DFT results

hexagonal magnesium boron nitride, Cu at the B position, on 1 of 6 sublattice sites by HSE -> computed widest gap near the Fermi level 1.915 eV, computed gap between filled and empty levels 0.619 eV, net spin moment of the cell 2 μB, largest spin moment on one atom 0.538 μB
MgCdZnTe3 (space group Imm2) by PET-OMat-S (machine-learned potential) -> volume 33.4 Å³/atom
CaTeMoO6 (space group P-421m) by r²SCAN+rVV10 -> energy of formation -2.22 eV/atom
Rb2RuI6 (space group Fm-3m), (111) surface, 6.4 Å film by PBEsol+SOC -> work function 5.23 eV
Ti5Ge3 (space group Fmmm) by MS-PBEl -> density of states within about 0.4 eV of the Fermi level 0.999 states/eV per atom
ZnIn2GeN4 (space group I-42m), (100) surface, 11.9 Å film by HSE -> computed smallest direct gap 0.212 eV
NaCl-type radium oxide(110) surface, 16.0 Å thin film by SCAN+rVV10 -> computed smallest direct gap 1.856 eV
ordered PbS0.75Se0.25 (space group Cmmm), neutral Se-on-S antisite (site 2 of 2), 32-site supercell, all Δμ = 0 relative to the elemental phases by PET-OMat-S (machine-learned potential) -> defect formation energy -0.02 eV
Pt2Sc3, (10-10) film, t ≈ 12 Å, outermost Pt atoms replaced with Ni by HSE -> work function 3.64 eV
Cu3Au-type SnPt3 by PET-OMat-S (machine-learned potential) -> energy of formation -0.38 eV/atom; vs experiment: formation enthalpy = -200 kJ/mol (give or take 0.022, at 298 K, by direct calorimetry)
SrH4N2(110) surface (space group I41/amd), 5.8 Å thin film by HSE -> ionization energy 4.96 eV
Ca8Mg5Zn (space group Cmmm) by MACE-MPA-0 (machine-learned potential) -> energy of formation -0.06 eV/atom
Ti4Sc4Si3Ge (space group I4mm) by MS-PBEl (remark: doubtful: it includes the strain energy of another functional's geometry) -> energy of formation -0.69 eV/atom
In4AgLa5(110) surface (space group P4/mmm), 5.2 Å thin film by r²SCAN -> density of states within about 0.2 eV of the Fermi level 1.010 states/eV per atom
NiRuSi (space group P3m1), Pt at the Ru position (next to 5 Ni, 3 Ru and 6 Si), 25% Pt doping by GGA-PBEsol -> density of states within about 0.4 eV of the Fermi level 0.561 states/eV per atom
Ag2Te3(010) surface (space group Immm), 13.0 Å thin film by PBEsol+D3(BJ) -> work function 4.03 eV
Mo7Ta (space group R-3m) by r²SCAN -> energy of formation -0.07 eV/atom
CdCs2AsH(100) surface (space group P21/m), 7.2 Å thin film by optB88-vdW (remark: doubtful: the k-points may have missed a band edge, or a crossing of bands) -> computed smallest direct gap 1.679 eV
GaTi5Si2 (space group I4/mcm), neutral vacant Ga site, 32-atom simulation cell by GGA-PBEsol -> density of states within about 0.4 eV of the Fermi level 1.143 states/eV per atom
beta-germanium nitride (space group P63/m), Li at the Ge position, on 1 of 18 sublattice sites by HSE (remark: doubtful: it includes the strain energy of another functional's geometry) -> substitution energy 5.05 eV
In2Al3P3Sb2 (space group R3m), (11-20) surface, 6.2 Å film by r²SCAN -> electron affinity 4.75 eV
Ti8GaC4 (space group C2/m), Sc substituting for Ti (site 2 of 2), 1 in 16 by HSE -> density of states within about 0.4 eV of the Fermi level 0.401 states/eV per atom
V3Ti (space group Fm-3m), Mg at the Ti position, on 1 of 8 sublattice sites by GGA-PBEsol -> substitution energy 1.23 eV
VTi2Ge2 (space group P4/mbm) by r²SCAN -> lattice constant a 6.564 Å, lattice constant c 3.546 Å
SrCa2LaNi (space group P4/mmm) by rev-vdW-DF2 -> density of states within about 0.4 eV of the Fermi level 0.952 states/eV per atom
YHfGe (space group P4/nmm), Zr substituting for Hf, 1 in 8 by optB88-vdW (remark: doubtful: it includes the strain energy of another functional's geometry) -> substitution energy -0.12 eV
Hf3S3Se2Te (space group R3), sheet, number of layers: 1 by r²SCAN+rVV10 -> computed smallest direct gap 1.611 eV
enargite-type copper selenophosphate, Hg at the Cu position (site 1 of 2), on 1 of 12 sublattice sites by r²SCAN -> substitution energy 1.06 eV
ZnHgSeTe (space group Pmn21) by GGA-PBEsol -> elastic Debye temperature 181.0 K
SnTiScN (space group P63mc) by r²SCAN -> density of states within about 0.4 eV of the Fermi level 0.487 states/eV per atom
CuYBaTe3 (space group Cmcm), Sb at the Te position (6-fold site), on 1 of 18 sublattice sites by r²SCAN -> computed widest gap near the Fermi level 0.710 eV, computed gap between filled and empty levels 0.000 eV
Pt5B2 (space group C2/c) by GGA-PBEsol -> density of states within about 0.4 eV of the Fermi level 0.371 states/eV per atom, shear modulus (Hill average) 37.21 GPa, Young's modulus (Hill average) 106.4 GPa, Poisson's ratio (Hill average) 0.430, longitudinal speed of sound in a polycrystal 4.119 km/s, transverse speed of sound in a polycrystal 1.441 km/s